Simulation summary

* Zn3Hg2PbSe6 in Cm: DFT-PBE density ρ 6.371 g/cm³, mean NN distance 2.558 Å, length of lattice vector a 15.32 Å, unit-cell parameter b 4.165 Å, unit-cell parameter c 11.26 Å, conventional unit cell angle β 111.9 deg
* Cd2Sn2AsP3 in C2: DFT (LDA) (remark: doubtful: the gap is so narrow that the bands may be inverted) effective mass of electrons 0.03 m_0
* ordered In0.75Al0.25N in Pm, Ga-on-Al substitution, 1 in every 4 substituted: HSE06@PBE calculated largest eigenvalue gap in the neighborhood of the Fermi level 1.248 eV, calculated electronic gap between occupied and empty levels 1.248 eV
* Al3P2As in Imm2, (010) face, 11.8 Å thick film: WC (remark: doubtful: it includes the strain energy of another functional's geometry) surface energy γ 0.97 J m-2
* ZrO2 in Pca21, N substituting for O (3-fold site), 6.25% N: HSE06@PBE calculated electronic gap between occupied and empty levels 2.619 eV, total spin magnetic moment of the cell 1 μB, largest local magnetic moment (spin contribution) 0.265 μB
* Re3S4Cl in P-1, free-standing 2D crystal, 1-layer: DFT-PBE (remark: doubtful: it includes the strain energy of another functional's geometry) formation energy -0.66 eV per atom
* BaTeO3 in P2_1/m, (001) face, 6.8 Å thick film: SCAN (remark: doubtful: it includes the strain energy of another functional's geometry) surface energy γ 0.21 J m-2
* CdP4 in P2_1/c: DFT-PBEsol length of lattice vector a 5.223 Å, unit-cell parameter b 5.120 Å, unit-cell parameter c 7.601 Å, density ρ 3.911 g/cm³, mean NN distance 2.273 Å, conventional unit cell angle β 99.17 deg [experimental value: a = 5.27, b = 5.19, c = 7.66 Å (X-ray diffraction, on the paper's own axes), density 3.9 g/cm³ (monoclinic)]
* K2PtCl6-type WRb2Cl6: DFT (LDA) electronic density of states near the Fermi level (within about 0.4 eV) 0.738 states/eV per atom
* K3BrI2 in P-3m1, (10-10) face, 8.6 Å thick film: DFT-PBE calculated minimum vertical band gap 3.186 eV
* GeBiSbTe4 in R3m: optB88-vdW mh* (harmonic average over directions) 0.214 m_0
* SnCdF6 in R-3, In-on-Cd substitution, 1 in every 4 substituted: DFT-r2SCAN (remark: doubtful) length of lattice vector a 5.248 Å, relative change in volume per atom 0.656 %